DFT results

| crystal | space group | case | theory | remark | result | experimental value |
|---|---|---|---|---|---|---|
| silicon monotelluride | No. 36 | under biaxial strain of -3% in the (010) plane | r²SCAN+D3(BJ) | - | lattice constant a 3.717 Å; lattice constant b 15.11 Å; lattice constant c 3.937 Å; density 4.677 g/cm³; mean distance to the nearest neighbour 2.423 Å; shortest distance from Si to its first shell of neighbours 2.337 Å | - |
| Ta2NbRu | No. 225 | - | PBEsol+DMFT | - | largest lasting moment of a d shell in the paramagnet 0.110 μB; largest instantaneous moment of a d shell 1.706 μB; mass enhancement of the quasiparticles 1.085 | - |
| In3As2S | No. 164 | - | DFT-PBEsol | - | density of states within about 0.2 eV of the Fermi level 0.273 states/eV per atom | - |
| ZnIr2Sn2 | No. 164 | - | DFT-r2SCAN | - | energy of formation -0.23 eV/atom | - |
| Sr3AsBr3 | Pm-3m | - | SG4 | - | energy of formation -1.83 eV/atom | - |
| Ta5Nb | No. 123 | - | DFT-r2SCAN | - | density of states within about 0.2 eV of the Fermi level 1.334 states/eV per atom | - |
| HfPtSi | No. 216 | at p = 10 GPa | AM05 | - | calculated smallest direct gap 2.195 eV | - |
| BaYAgSe3 | Cmcm | - | DFT-PBEsol | without LO-TO splitting | top optical phonon 194 cm-1 | - |
| LaIn2SbTe6 | No. 6 | - | r²SCAN+rVV10 | - | calculated smallest direct gap 1.074 eV | - |
| Sr3Be3Sb2AsH3 | R3 | - | HISS+SOC | - | mean electron mass 0.45 m_e | - |
| K5AuO2S | No. 123 | - | HSE03+SOC | - | calculated smallest direct gap 2.481 eV; hole mass (harmonic mean over directions) 2.433 m_e; shear modulus (Hill average) 12.43 GPa; Young's modulus (Hill average) 32.31 GPa; elastic constant C11 49.11 GPa; elastic constant C12 7.99 GPa | - |
| ordered In0.2Ga0.8N | No. 119 | - | r²SCAN+SOC | - | mean electron mass 0.14 m_e | - |
| HfZr2S3Se3 | P3m1 | - | RS-DDH | - | calculated smallest direct gap 1.895 eV | - |
| Ag3Si | Cmmm | - | DFT-PBEsol | - | volume 16.2 Å³/atom | - |
| indium(II) sulfide | No. 160 | under biaxial strain of -3.6% in the (0001) plane | r²SCAN+D4 | - | volume 25.3 Å³/atom | unstrained InS (Pnnm): volume = 23.29 Å³/atom (diffraction) |
| SnGe5Si2 | Amm2 | - | vdW-DF2 | - | volume 26.6 Å³/atom | - |